DFT results

1. HfCr2N (Amm2): PET-OMat-S (machine-learned potential) average volume per atom 13.4 Å^3/atom
2. C2H4O2SSe (Pc): TM hole effective mass (harmonic mean over directions) 1.641 m0
3. Ta4Ru5Al (P4/mmm): PET-OMat-S (machine-learned potential) min. optical phonon freq. at Γ (imag. as negative) -52.55 1/cm
4. VGaSe2 (R-3m): DFT-PBEsol ΔEf -0.47 eV per atom
5. CaAg2S2 (P-3m1), at 20 GPa: TASK threshold energy for strong absorption (10 per micrometer) 4.003 eV, reflectance (589 nm) 20.68 %, optical constant n at 589 nm 2.668, extinction coefficient at 589 nm 0.003, optical constant n at 193 nm 2.429, extinction coefficient at 193 nm 1.689
6. Ni9AuPb2 (P4/mmm): DFT-r2SCAN D_calc 12.10 g/cm^3, ⟨dNN⟩ 2.615 Å, lattice parameter along the a axis 3.739 Å, lattice constant c 11.19 Å, avg. NN distance at the Pb site (12 neighbors) 2.660 Å
7. ordered InP0.5As0.5 (Pm): PET-MAD-S 1.6 (machine-learned potential) bulk modulus 60 GPa
8. AlB2N2Sb (P3m1): DFT (LDA) density of states within about 0.2 eV of the Fermi energy 0.146 states/eV per atom
9. AgAuIn2Te4 (I-42m): AM05 (remark: doubtful: it includes the strain energy of another functional's geometry) ΔEf -0.20 eV per atom
10. Kr (Im-3m), 2 GPa: r2SCAN+D3(BJ) average volume per atom 36.3 Å^3/atom
11. CaIn2SiO6 (Cc): DFT-r2SCAN distance from oxygen to the closest atom in its first coordination shell 1.616 Å, longest O bond length in the first coordination shell 2.568 Å
12. Ga4Al3InAs6Sb2 (Cm), +2.4% uniaxial strain along [100]: DFT-r2SCAN electron band mass 0.07 m0
13. CaSc2Pt3 (P4/mmm): SCAN density of states within about 0.2 eV of the Fermi energy 0.525 states/eV per atom
14. POCl3 (Pmn21), at 3 GPa: MACE-MPA-0+D3(BJ) (machine-learned potential) average volume per atom 23.1 Å^3/atom
15. wolframite NiWO4, +1.5% [010] uniaxial strain: DFT-PBEsol maximum local spin moment 1.510 Bohr magnetons, total energy per atom referenced to zero strain 1.248 meV/atom, uniaxial stress (+ tensile, − compressive) 2.717 GPa; vs observed: NiWO4 (P2/c): ordered moment = 2.25 μB (for Ni, by neutron diffraction, on a single crystal)
16. NaLi2MoF6 (R-3): PBEsol+SOC maximum local spin moment 2.536 Bohr magnetons, maximum absolute local orbital moment 0.069 Bohr magnetons